Computed values

Compound & Symmetry & System & experimental value & Method & Remark & Calculated direct band gap [eV] \\
\hline
HfSeS & Cm & sheet, 1L nanosheet & - & HSE06@PBE & - & 2.581 \\
Ga2PAs & P3m1 & - & GaP0.5As0.5 (alloy, F-43m): smallest direct gap = 2.04 eV (polycrystal, 1e+17 carriers per cm³, 300 K, electroreflectance) & HSE06@PBE & - & 1.623 \\
HfSTe & P63mc & sheet, 2 layers & - & DFT (r2SCAN) & - & 0.747 \\
GaAlN2 & P3m1 & (11-20)-oriented surface, film thickness 6.3 Å & - & DFT (PBE) & - & 2.158 \\
B1 aluminum nitride & - & (1 1 0)-oriented surface, film thickness 15.7 Å & AlN (F-43m): smallest direct gap = 5.93 eV (film, spectroscopic ellipsometry) & hybrid DFT (HSE06) & - & 2.476 \\
low quartz (silicon dioxide) & - & (10-10)-oriented surface, film thickness 7.1 Å & bulk SiO2 (P42/mnm): optical gap = 8.75 eV (single crystal, 290 K, optical absorption threshold) & PBE+D3(BJ) & doubtful: the cell's symmetry or starting geometry may have kept it from a lower structure & 2.120 \\
In2SeS & P-3m1 & sheet, 1L nanosheet & - & revPBE+D3(BJ) & - & 1.918 \\
KO3Br & R3m & (11-20)-oriented surface, film thickness 18.1 Å & - & hybrid DFT (HSE06) & - & 5.582 \\
θ-Al2O3 & C2/m & (100) surface, 5.8 Å film & bulk Al2O3 (α, R-3c): band gap = 8.8 eV (300 K) & DFT (PBE) & - & 4.185 \\
antifluorite sodium selenide & Fm-3m & (1 1 0)-oriented surface, film thickness 19.3 Å & - & DFT (LDA) & doubtful: the cell isn't fully relaxed & 1.929 \\
CuPt-ordered InGaAs2 & - & - & Ga0.5In0.5As (alloy, F-43m): band gap = 0.81 eV & hybrid DFT (HSE06) & - & 0.499 \\
Sn3S4Se2 & Cm & sheet, 1L nanosheet & - & PBE+D3(BJ) & - & 1.026 \\